Calculated properties

In3Ga5P7Sb (space group Pm), Ti substituting for In (site 2 of 3), 1 in 6 by r²SCAN => unit cell dimension a 6.891 Å, unit-cell edge length b 3.998 Å, c-axis length 13.47 Å, doped-site bond distance d_avg, averaged over the 4 nearest neighbours 2.497 Å, change in cell volume per atom -1.775 %
YFe4Ge2 (space group P42/mnm) by GGA-PBEsol => unit cell dimension a 7.130 Å, c-axis length 3.741 Å, mass density 7.990 g/cm3, mean distance to the closest neighbouring atom 2.413 Å, shortest nearest-neighbor distance 2.323 Å [observed: a = 7.315, c = 3.867 Å (polycrystal, 293 K, neutron powder diffraction)]
Al2Ge4Sr3 (space group C2/m), Hg_Al defect, 1 of 6 replaced by r²SCAN => unit cell dimension a 12.64 Å, unit-cell edge length b 4.212 Å, c-axis length 8.961 Å, doped-site bond distance d_avg, averaged over the 4 nearest neighbours 2.774 Å, change in cell volume per atom 1.105 %
La3YSb4 (space group Cmmm), Sc substituting for Y, 1 in 4 by r²SCAN => unit cell dimension a 9.130 Å, unit-cell edge length b 12.92 Å, c-axis length 4.572 Å, doped-site bond distance d_avg, averaged over the 6 nearest neighbours 3.101 Å, change in cell volume per atom -0.805 %
ordered Mg0.25Zn0.75La (space group Pmmm), Hf_La defect (next to 6 La, 2 Mg and 6 Zn), 1 of 16 replaced by r²SCAN => unit cell dimension a 3.758 Å, unit-cell edge length b 5.327 Å, c-axis length 10.68 Å, doped-site bond distance d_avg, averaged over the 14 nearest neighbours 3.313 Å, change in cell volume per atom -2.946 %
InN3ScY (space group Pmmn) by HSE => unit cell dimension a 3.305 Å, unit-cell edge length b 4.715 Å, c-axis length 9.845 Å, mass density 6.293 g/cm3, mean distance to the closest neighbouring atom 2.299 Å, shortest nearest-neighbor distance 2.227 Å
Co5Sb5Ta4 (space group I-4) by r²SCAN => unit cell dimension a 9.262 Å, c-axis length 5.912 Å
As3K2Mo3 (space group P-6m2), P_As defect (site 1 of 2), 1 of 12 replaced by r²SCAN => unit cell dimension a 10.16 Å, c-axis length 4.432 Å, doped-site bond distance d_avg, averaged over the 4 nearest neighbours 2.517 Å, change in cell volume per atom -0.435 %
Ga2HgSe3Te (space group P1) by HSE => unit cell dimension a 5.888 Å, unit-cell edge length b 5.972 Å, c-axis length 6.860 Å
chalcopyrite magnesium germanium phosphide, Se_Mg defect, 1 of 8 replaced by r²SCAN => unit cell dimension a 5.777 Å, c-axis length 10.58 Å, doped-site bond distance d_avg, averaged over the 4 nearest neighbours 2.739 Å, change in cell volume per atom 0.346 %
BaAg2SiS3Se (space group Cm) by r²SCAN => unit cell dimension a 8.162 Å, unit-cell edge length b 9.602 Å, c-axis length 6.309 Å
GaTi2Zn (space group P4/mmm), Sn_Ga defect, 1 of 8 replaced by r²SCAN => unit cell dimension a 3.997 Å, c-axis length 3.888 Å, doped-site bond distance d_avg, averaged over the 12 nearest neighbours 2.852 Å, change in cell volume per atom 1.447 %
In5Ti2 (space group P4/mbm), Mn_Ti defect, 1 of 8 replaced by r²SCAN (remark: doubtful: the cells may be in different spin or electronic states, so their differences needn't come from the stated change) => unit cell dimension a 10.02 Å, c-axis length 3.018 Å, doped-site bond distance d_avg, averaged over the 12 nearest neighbours 3.020 Å, change in cell volume per atom 0.674 %
Ag3Au2 (space group I4/mmm), Pt_Ag defect (next to 4 Ag and 8 Au), 1 of 15 replaced by r²SCAN => unit cell dimension a 2.892 Å, c-axis length 20.62 Å, doped-site bond distance d_avg, averaged over the 12 nearest neighbours 2.882 Å, change in cell volume per atom -0.512 %
Rh7In3 (space group C2/m) by r²SCAN => unit cell dimension a 14.21 Å, unit-cell edge length b 4.051 Å, c-axis length 5.544 Å, mass density 11.46 g/cm3, mean distance to the closest neighbouring atom 2.702 Å, conventional unit cell angle β 104.9 °
Al2NP (space group Pmc2_1) by HSE => unit cell dimension a 3.468 Å, unit-cell edge length b 6.037 Å, c-axis length 5.614 Å, mass density 2.795 g/cm3, mean distance to the closest neighbouring atom 2.023 Å, shortest nearest-neighbor distance 1.907 Å
Ga2YZn (space group P4/mmm), Lu_Y defect, 1 of 8 replaced by r²SCAN => unit cell dimension a 4.222 Å, c-axis length 4.178 Å, doped-site bond distance d_avg, averaged over the 12 nearest neighbours 2.948 Å, change in cell volume per atom -0.778 %
HgSSe2Zn2 (space group P3m1), Ga_Hg defect, 1 of 4 replaced by r²SCAN => unit cell dimension a 4.021 Å, c-axis length 10.09 Å, doped-site bond distance d_avg, averaged over the 4 nearest neighbours 2.458 Å, change in cell volume per atom -0.594 %
AsLaORh (space group P4/nmm), Pb_As defect, 1 of 8 replaced by r²SCAN => unit cell dimension a 4.126 Å, c-axis length 8.700 Å, doped-site bond distance d_avg, averaged over the 4 nearest neighbours 2.680 Å, change in cell volume per atom 1.551 %
Ga7InSe5Te3 (space group P3m1), Sn_Ga defect (site 3 of 7), 1 of 21 replaced by r2SCAN+D3(BJ) => unit cell dimension a 3.926 Å, c-axis length 33.08 Å, doped-site bond distance d_avg, averaged over the 4 nearest neighbours 2.792 Å, change in cell volume per atom 0.826 %
As2CaCu2Sr (space group P-3m1) by HSE => unit cell dimension a 4.240 Å, c-axis length 8.207 Å, mass density 5.258 g/cm3, mean distance to the closest neighbouring atom 2.693 Å, shortest nearest-neighbor distance 2.449 Å
hafnium trisulfide (space group P2_1/m), Ti_Hf defect, 1 of 8 replaced by r2SCAN+D3(BJ) => unit cell dimension a 5.085 Å, unit-cell edge length b 3.571 Å, c-axis length 8.956 Å, doped-site bond distance d_avg, averaged over the 8 nearest neighbours 2.540 Å, change in cell volume per atom -1.063 %
tantalum carbosulfide, 2D form by r²SCAN => unit cell dimension a 3.286 Å, out-of-plane distance between the outermost atoms 5.567 Å
Pd2SbZr (space group P6_3/mmc) by r²SCAN => unit cell dimension a 4.449 Å, c-axis length 8.723 Å, mass density 9.458 g/cm3, mean distance to the closest neighbouring atom 2.749 Å, shortest nearest-neighbor distance 2.697 Å
ordered CaIn2.5Ga0.5 (space group I4/mmm), Pb_In defect (next to 4 Ca, 2 Ga and 6 In), 1 of 20 replaced by r²SCAN => unit cell dimension a 6.521 Å, c-axis length 9.406 Å, doped-site bond distance d_avg, averaged over the 12 nearest neighbours 3.316 Å, change in cell volume per atom 0.807 %
strontium dialuminate (space group C2/c), Hf_Al defect (site 2 of 2), 1 of 8 replaced by HSE => unit cell dimension a 13.34 Å, unit-cell edge length b 9.156 Å, c-axis length 5.605 Å, doped-site bond distance d_avg, averaged over the 4 nearest neighbours 1.986 Å, change in cell volume per atom 4.505 %
1T-tantalum disulfide (space group P-3m1), Zn_Ta defect, 11.1% Zn doping by r2SCAN+D3(BJ) => unit cell dimension a 3.404 Å, c-axis length 5.883 Å, doped-site bond distance d_avg, averaged over the 6 nearest neighbours 2.495 Å, change in cell volume per atom 1.853 %
LaTi2AlO6 (space group Pmc21) by r²SCAN => unit cell dimension a 7.887 Å, unit-cell edge length b 5.338 Å, c-axis length 5.246 Å
Ga8N3P3Sb2 (space group Pm) by r²SCAN => unit cell dimension a 6.826 Å, unit-cell edge length b 3.810 Å, c-axis length 12.39 Å
Pt8Ru (space group I4/mmm) by r²SCAN (remark: doubtful: the cells may be in different spin or electronic states, so their differences needn't come from the stated change) => unit cell dimension a 8.344 Å, c-axis length 3.914 Å, mean distance to the closest neighbouring atom 2.746 Å, average bond length from Pt to its 12 closest atoms 2.780 Å
In3Ga5Sb8 (space group P3m1), Cd substituting for Ga (site 1 of 5), 1 in 15 by r²SCAN => unit cell dimension a 4.430 Å, c-axis length 29.48 Å, doped-site bond distance d_avg, averaged over the 4 nearest neighbours 2.796 Å, change in cell volume per atom 0.216 %
Mo3Nb2W2 (space group C2/m) by r²SCAN => unit cell dimension a 10.11 Å, unit-cell edge length b 3.190 Å, c-axis length 7.143 Å, mass density 12.25 g/cm3, mean distance to the closest neighbouring atom 2.737 Å, conventional unit cell angle β 98.05 °